Within GGA-PBEsol, chalcopyrite lithium indium telluride is found to have a hole conductivity effective mass (directional harmonic mean) of 0.356 m₀.
Within PBEsol+D3, monoclinic Bi<sub>2</sub>Sb<sub>2</sub>SeTe<sub>5</sub> (space group Cm, monoclinic) (remark: doubtful: it includes the strain energy of another functional's geometry) is found to have a ΔE<sub>f</sub> of -0.17 eV per atom.
ScPt6Ag (space group P4/mmm) (+0.8% biaxial strain in the (001) plane) was studied in r2SCAN-L, where its density of states within about 0.2 eV of the Fermi energy equals 0.997 states/eV per atom, its E(ε) − E(0) equals 1.411 meV per atom and its mean in-plane stress (negative in compression) equals 1.791 GPa.
Within GGA-PBEsol, rhombohedral NaNCO (space group R3m, rhombohedral) (under biaxial strain of +2.4% in the (0001) plane) is found to have a hole conductivity effective mass (directional harmonic mean) of 2.549 m₀, an E(ε) − E(0) of 1.629 meV per atom and a mean in-plane stress (negative in compression) of 0.879 GPa.
tetragonal V<sub>2</sub>Pd<sub>3</sub> (space group I4/mmm, tetragonal) was studied in LDA, where its density of states within about 0.2 eV of the Fermi energy equals 1.029 states/eV per atom.
monoclinic oxygen (O) (space group C2/m, monoclinic) (external pressure of 1.5 GPa) was studied in r2SCAN+D3(BJ) (remark: doubtful), where its hole conductivity effective mass (directional harmonic mean) equals 1.597 m₀.
orthorhombic Ta<sub>3</sub>B<sub>4</sub> (space group Immm, orthorhombic) (under biaxial strain of +1.2% in the (001) plane) was studied in r²SCAN, where its length of lattice vector a equals 3.174 Å, its b lattice parameter equals 3.328 Å, its c-axis length equals 13.93 Å, its mass density equals 13.22 g/cc, its average nearest-neighbour interatomic distance equals 2.071 Å and its shortest bond length from Ta to its first coordination sphere equals 2.367 Å. As measured, Ta3B4 (Immm) has a = 3.133 Å (on the paper's own axes). As measured, unstrained Ta3B4 (Immm) has a density of 13.6 g/cm³ (given as specific gravity).
Within MACE-MPA-0 (machine-learned potential), hexagonal PdSn (space group P6/mmm, hexagonal) is found to have an average volume per atom of 21.1 Å³ per atom. When PdSn (Pnma) is measured, the volume is 18.74 Å³/atom (diffraction).
trigonal GaBiSe<sub>2</sub>Te (space group P3m1, trigonal) (ε<sub>biax</sub> = +1.6% in the (0001) plane, all other strains zero) was studied in rev-vdW-DF2, where its density of states within about 0.2 eV of the Fermi energy equals 0.091 states/eV per atom.
Within r²SCAN, tetragonal CaCuAs (space group P4/nmm, tetragonal) is found to have a relative total energy (P63/mmc phase taken as zero) of 94.09 meV per atom.
Within MACE-MPA-0 (machine-learned potential), monoclinic Zr<sub>6</sub>B<sub>3</sub>N<sub>2</sub> (space group C2/m, monoclinic) (remark: without LO-TO splitting) is found to have a top zone-centre optical mode of 507 1/cm.
Within MACE-MPA-0 (machine-learned potential), monoclinic Ba<sub>2</sub>LaTaO<sub>6</sub> (space group P2<sub>1</sub>/c, monoclinic) (shear strain of +2.25% between the [001] and [010] directions) is found to have an E(ε) − E(0) of 0.904 meV per atom and a shear stress component of 0.764 GPa.